{"formula": "MgGaSnS4", "sg": "Imma", "xc": "r²SCAN", "400–700 nm absorption cross section per volume of a sphere in water in the small-particle limit [μm²/μm³]": 4.8, "700–1350 nm absorption cross section per volume of a sphere in water in the small-particle limit [μm²/μm³]": 9.4}
{"formula": "TaFe2S3", "sg": "P21/m, no. 11", "xc": "r²SCAN+rVV10", "average atomic basin volume of iron from Bader analysis [Å3]": 11.5, "average atomic basin volume of tantalum from Bader analysis [Å3]": 12.9, "average atomic basin volume of sulfur from Bader analysis [Å3]": 24.2}
{"formula": "Mo2AgYbO8", "sg": "I-4, no. 82", "xc": "HSE06", "calculated E_g [eV]": 3.0}
{"formula": "GaIn2RuBa", "sg": "P4/mmm, no. 123", "xc": "r²SCAN", "number of 5p electrons per indium atom in filled states": 2.1, "In 5p-band center vs. E_F (occupied states) [eV]": -2.64, "number of 4s electrons per gallium atom in filled states": 1.3, "Ga 4s-band center vs. E_F (occupied states) [eV]": -6.28, "number of 4p electrons per gallium atom in filled states": 2.1, "Ga 4p-band center vs. E_F (occupied states) [eV]": -2.72}
{"formula": "Pd2SrAs2", "sg": "I4/mmm, no. 139", "xc": "r²SCAN", "imaginary part of the dielectric constant due to interband transitions at 3 eV": 6.9, "imaginary part of the dielectric constant due to interband transitions at 5 eV": 7.6}
{"formula": "NaOH", "sg": "P21/m, no. 11", "xc": "GW (G0W0@r²SCAN)", "calculated direct band gap [eV]": 7.35, "renormalisation factor Z at the valence-band maximum": 0.79, "Z(CBM)": 0.87}
{"formula": "BiBa2As", "sg": "Cmcm, no. 63", "xc": "r²SCAN+rVV10", "elastic stiffness constant C44 [GPa]": 14.5, "elastic stiffness constant C55 [GPa]": 15.2, "elastic stiffness constant C66 [GPa]": 9.7}
{"formula": "C8H12Br4CuN6", "sg": "P21/c, no. 14", "xc": "HSE06", "maximum absolute site-projected moment within Cu spheres [μ_B]": 0.58}
{"formula": "CuHf3O", "sg": "Cmcm, no. 63", "xc": "r²SCAN", "DOS at the Fermi level (SOC included) [per eV per atom]": 0.76, "spin-orbit-corrected cohesive energy E_coh [eV atom⁻¹]": 6.17}
{"formula": "Al3Cr4Ti2C3", "sg": "C2/c, no. 15", "xc": "r²SCAN", "intraband plasma frequency [eV]": 1.83, "RMS Fermi velocity [×10⁵ m/s]": 1.98, "product of electrical resistivity ρ and carrier mean free path λ [×10⁻¹⁶ Ω m²]": 32.7, "smallest principal plasma frequency [eV]": 0.99, "maximum plasma frequency [eV]": 2.20, "resistivity–mean free path product along the best axis [×10⁻¹⁶ Ω m²]": 23.7}
{"formula": "Cu2CaTl3F9", "sg": "C2, no. 5", "xc": "r²SCAN+U", "number of 6s electrons per thallium atom in filled states": 1.9, "centroid of the occupied Tl 6s PDOS (E_VBM = 0) [eV]": -1.95, "number of 6p electrons per thallium atom in filled states": 0.5, "centroid of the occupied Tl 6p PDOS (E_VBM = 0) [eV]": -2.98, "number of 3d electrons per copper atom in filled states": 9.1, "centroid of the occupied Cu 3d PDOS (E_VBM = 0) [eV]": -3.01}
{"formula": "PbCdYb2", "sg": "Fm-3m, no. 225", "xc": "r²SCAN", "cell volume per atom [Å³ per atom]": 27}
{"formula": "Rb5SbS4Br2", "sg": "Amm2, no. 38", "xc": "r²SCAN+rVV10", "E above hull [meV per atom]": 55, "cohesive energy per atom [eV atom⁻¹]": 3.18, "density [g/cc]": 3.13, "spin-orbit-corrected formation energy per atom [eV atom⁻¹]": -1.328}
{"formula": "Mg17LaBa", "sg": "R3m, no. 160", "xc": "r²SCAN", "remark": "metallic, and in good metals electrons carry most of the heat", "Pugh's ratio B/G": 1.36, "longitudinal sound velocity [km/s]": 5.52, "transverse sound velocity [km/s]": 3.36, "Debye-averaged speed of sound [km/s]": 3.71, "Debye characteristic temperature [K]": 375, "minimum phonon thermal conductivity [W/(m K)]": 0.78}
{"formula": "BaPtIn4", "sg": "Cmcm", "xc": "r²SCAN", "ε′(633 nm)": -14, "imaginary part of the dielectric function at 633 nm": 18}
{"formula": "NiHf3Ge3", "sg": "C2/m, no. 12", "xc": "r²SCAN", "cell volume per atom [Å³ per atom]": 17}
{"formula": "TiZr3Sb2P2", "sg": "P3m1, no. 156", "xc": "r²SCAN", "formation energy per atom [eV atom⁻¹]": -1.2}
{"formula": "InPd3Mg2La3", "sg": "Amm2, no. 38", "xc": "r²SCAN", "remark": "metallic, and in good metals electrons carry most of the heat", "Pugh's ratio B/G": 2.79, "longitudinal sound velocity [km/s]": 3.82, "transverse sound velocity [km/s]": 1.88, "Debye-averaged speed of sound [km/s]": 2.11, "Debye characteristic temperature [K]": 217, "minimum phonon thermal conductivity [W/(m K)]": 0.50}
{"formula": "Sn2AgSr8", "sg": "C2/m, no. 12", "xc": "r²SCAN", "DOS at the Fermi level (SOC included) [per eV per atom]": 0.36}
{"formula": "Rh4Ni4Co", "sg": "I4/mmm, no. 139", "xc": "r²SCAN", "bulk elastic modulus [GPa]": 223}
{"formula": "Al4Pd5Ta", "sg": "P4/mmm, no. 123", "xc": "r²SCAN", "formation energy per atom [eV atom⁻¹]": -0.8}
{"formula": "AlPdCe", "sg": "P-62m, no. 189", "xc": "r²SCAN", "unscreened Drude plasma energy [eV]": 2.63, "unscreened plasma energy (minimum over polarisation directions) [eV]": 2.23, "lowest volume plasmon energy E_p [eV]": 13.53, "negative of the ratio of the real to the imaginary part of the permittivity at 633 nm": 0.13, "solar energy absorption of an opaque layer [%]": 43, "light transmittance τ_v of a 10 nm layer [%]": 28}
{"formula": "orthorhombic PbCl2", "xc": "r²SCAN shifted to the HSE06 gap with spin–orbit coupling", "static index of refraction (electronic only)": 2.26, "high-frequency dielectric constant ε_∞": 5.09, "index of refraction n for 589 nm light": 2.37, "Δn (long-wavelength limit)": 0.067, "birefringence at 589 nm": 0.079, "V-number": 15, "measured": "refractive index = 2.2 (cotunnite, at 589 nm), electronic permittivity = 4.5 (square of refractive index)"}
{"formula": "AcBa2RbF8", "sg": "I-4m2, no. 119", "xc": "r²SCAN", "average partial charge on rubidium by Bader partitioning [e]": 0.90, "average partial charge on barium by Bader partitioning [e]": 1.72, "average partial charge on actinium by Bader partitioning [e]": 2.48, "average partial charge on fluorine by Bader partitioning [e]": -0.85}
{"formula": "Zn6Sc5La", "sg": "Immm, no. 71", "xc": "r²SCAN", "number of 5d electrons per lanthanum atom in filled states": 3.3, "La 5d-band center vs. E_F (occupied states) [eV]": -1.75, "number of 4f electrons per lanthanum atom in filled states": 0.2, "La 4f-band center vs. E_F (occupied states) [eV]": -1.08, "number of 3d electrons per scandium atom in filled states": 2.1, "Sc 3d-band center vs. E_F (occupied states) [eV]": -1.49}
{"formula": "Mn4GaSiC2", "sg": "P-6m2", "xc": "r²SCAN", "average atomic basin volume of manganese from Bader analysis [Å3]": 9.4, "average atomic basin volume of gallium from Bader analysis [Å3]": 15.8, "average atomic basin volume of silicon from Bader analysis [Å3]": 15.1, "average atomic basin volume of carbon from Bader analysis [Å3]": 9.1}
{"formula": "Ba2Sn2Ge", "sg": "C2/m", "xc": "r²SCAN", "ρλ product along the least favorable axis [×10⁻¹⁶ Ω m²]": 138}
{"formula": "Cs2BrClF8", "sg": "Immm, no. 71", "xc": "r²SCAN", "E above hull [meV per atom]": 23, "cohesive energy per atom [eV atom⁻¹]": 2.57, "density [g/cc]": 3.86}
{"formula": "PbTiO3", "sg": "R-3", "xc": "r²SCAN shifted to the HSE06 gap with spin–orbit coupling", "static index of refraction (electronic only)": 2.21, "high-frequency dielectric constant ε_∞": 4.86, "index of refraction n for 589 nm light": 2.30, "Δn (long-wavelength limit)": 0.088, "birefringence at 589 nm": 0.098, "V-number": 16, "measured": "PbTiO3 (P4mm): refractive index = 2.668 (ceramic, at 633 nm, 300 K, ellipsometry), electronic permittivity = 7 (300 K)"}
{"formula": "AuI", "sg": "P42/ncm, no. 138", "xc": "r²SCAN+rVV10", "V_zz at the I nucleus [×10²¹ V/m²]": -58.6, "EFG asymmetry parameter η at the I site": 0.74, "magnitude of C_Q(I) [MHz]": 975, "highest pure quadrupole resonance frequency of iodine [MHz]": 269}
{"formula": "SbClF3", "sg": "Pm", "xc": "r²SCAN+rVV10", "average electron effective mass [m0]": 0.87}
{"formula": "AgSbS2", "sg": "Fdd2, no. 43", "xc": "r²SCAN", "E above hull [meV per atom]": 39, "cohesive energy per atom [eV atom⁻¹]": 3.06, "density [g/cc]": 5.50, "spin-orbit-corrected formation energy per atom [eV atom⁻¹]": -0.217, "measured": "AgSbS2 (miargyrite, C2/c): density = 5.26 g/cm³; AgSbS2 (phase not stated): formation enthalpy = -103 kJ/mol (298 K, EMF)"}